crystal  space group  case  theory  remark  result  experiment
ordered Sn0.125Ge0.4375Si0.4375  C2  -  GGA-PBEsol  -  lattice parameter along the a axis 8.028 Å; cell length b 11.36 Å; lattice parameter c 8.971 Å  -
PdZnAl4  I222  with -1.2% equibiaxial strain applied parallel to (100)  AM05  -  density of states within about 0.4 eV of the Fermi energy 0.349 states/eV per atom  -
(10-10)-oriented δ-AuSn surface  -  11.3 Å thick film  PBE+D3(BJ)  -  density of states within about 0.2 eV of the Fermi energy 0.488 states/eV per atom  -
Ba2FeTaO6  P4/mmm  -  r²SCAN  doubtful: the average over energy may be far from the value at the Fermi level itself, and can even change the other way  density of states within about 0.4 eV of the Fermi energy 0.105 states/eV per atom; spin polarization near the Fermi level -51.75 %  -
alpha-quartz SiO2  -  N at the O position, 1 out of 18  HSE06@PBE  -  calculated largest energy gap near the Fermi level 3.592 eV; calculated HOMO-LUMO energy gap ΔE_HL 2.830 eV; total spin moment per cell 1 μB; largest local magnetic moment (spin contribution) 0.284 μB  undoped SiO2 (quartz, P3121): band gap = 9.0 eV (approximate)
(110)-oriented ordered LiCl0.5Br0.5 surface  P4/mmm  16.0 Å thick film  GGA-PBEsol  doubtful: it includes the strain energy of another functional's geometry  surface energy per unit area 0.22 J/m²  -
ordered Ga0.25Al0.75N  Cm  Cd at the Ga position (site 1 of 2), 1 out of 4  LAK  -  total spin moment per cell 1 μB; largest local magnetic moment (spin contribution) 0.245 μB  -
(010)-oriented M'-YTaO4 surface  P2/c  5.4 Å thick film  GGA-PBE  -  calculated min. direct gap 4.680 eV  bulk YTaO4 (C2/c): band gap = 5.0 eV (transmittance)
(11-20)-oriented TiNbCN surface  R3m  4.6 Å thick film  vdW-DF-C09  doubtful  density of states within about 0.2 eV of the Fermi energy 0.488 states/eV per atom  -
MgPtHgSi  P6_3mc  Ag at the Hg position, 1 out of 8  GGA-PBE  -  density of states within about 0.4 eV of the Fermi energy 0.330 states/eV per atom  -
GeI2  R-3m  -  DFT-LDA  -  G_Hill 10.11 GPa; VRH-averaged elastic modulus E 25.92 GPa; stiffness matrix element C11 45.61 GPa; stiffness matrix element C12 13.81 GPa; stiffness matrix element C13 10.07 GPa; stiffness matrix element C33 26.32 GPa  -
(010)-oriented ordered Ga0.25Al0.75As0.75Sb0.25 surface  Cm  4.1 Å thick film  PBE0@PBE  -  calculated band gap 2.99 eV  -